With PET-OMAD-S (machine-learned potential), we obtain for a neutral vacancy on the palladium sublattice (VPd) (next to 2 Ge and 10 Pd) in Pd$_{8}$Ge in I4/mmm, No. 139 (supercell size: 27 atoms, chemical potential limit: Pd-rich) a formation energy of 1.0 eV.
Calculations on KU$_{2}$Se$_{6}$ in Immm, No. 71 with PBEsol yield a lattice constant a of 3.932 Å, a lattice constant b of 5.484 Å and a lattice constant c of 21.51 Å. Experiment gives KU2Se6 (Immm) a = 4.059, b = 5.558, c = 21.683 Å (153 K, diffraction, on the paper's own axes).
With BEEF-vdW, we obtain for the (100) face of ordered In$_{0.2}$Ga$_{0.8}$As$_{0.2}$Sb$_{0.8}$ in Imm2, No. 44 (8.7 Å thick layer) (remark: doubtful: it includes the strain energy of another functional's geometry) a surface energy of 0.5 J/m².
Calculations on the (111) face of cesium hexabromouranate(IV) in Fm$\bar{3}$m, No. 225 (12.7 Å thick layer) with rVV10+U (remark: doubtful: it includes the strain energy of another functional's geometry) yield a surface energy of -0.3 J/m².